crystal & space group & system & method & V/N [Å³/atom] & observed \\
\hline
As$_{2}$LiPdSr$_{2}$ & Pmmn & - & MACE-MPA-0 (machine-learned potential) & 23.8 & - \\
B$_{2}$GeN$_{4}$Zn & I$\bar{4}$2m & - & PET-OMat-S (machine-learned potential) & 8.5 & - \\
In$_{2}$O$_{3}$ & C2/m & at 15 GPa & r2SCAN & 11.5 & In2O3 (R-3c) at ambient pressure: volume = 12.61 Å³/atom (diffraction) \\
DyAuPb & F-43m & - & PBEsol+U & 25.8 & volume = 25.38 Å³/atom (diffraction) \\
O$_{6}$Sb$_{2}$Sn & C2/c & - & mBEEF & 12.9 & - \\
orthorhombic GeRh & - & - & SevenNet-l3i5 (machine-learned potential) & 15.6 & volume = 15.01 Å³/atom (diffraction) \\
BaCoO$_{6}$Sc & P312 & - & MACE-MPA-0 (machine-learned potential) & 14.7 & - \\
F$_{5}$Ta & P4/n & - & PET-MAD-S 1.6+D3(BJ) (machine-learned potential) & 13.6 & F5Ta (C2/m): volume = 14.23 Å³/atom (diffraction) \\
AlCu$_{2}$Fe$_{4}$Hf$_{4}$In$_{3}$Rh$_{2}$ & Fmm2 & - & PBEsol & 15.1 & - \\
F$_{6}$K$_{2}$Tc & P$\bar{3}$m1 & - & PBEsol & 14.7 & volume = 14.91 Å³/atom (213 K, diffraction) \\
Bi$_{4}$Hf$_{2}$Pd$_{4}$Ti & Pm & - & PBEsol & 21.3 & - \\
K2FeSe2 & Ibam & - & r2SCAN & 29.0 & - \\
BNi$_{4}$Y & P6/mmm & at 10 GPa & SevenNet-0 (machine-learned potential) & 11.8 & - \\
BrINa$_{2}$ & R$\bar{3}$m & - & PBEsol & 29.2 & - \\
Hf$_{5}$N$_{4}$ & I4/m & - & r2SCAN & 12.7 & - \\
NbW3SSe7 & P3m1 & at 3 GPa & rev-vdW-DF2 & 19.5 & - \\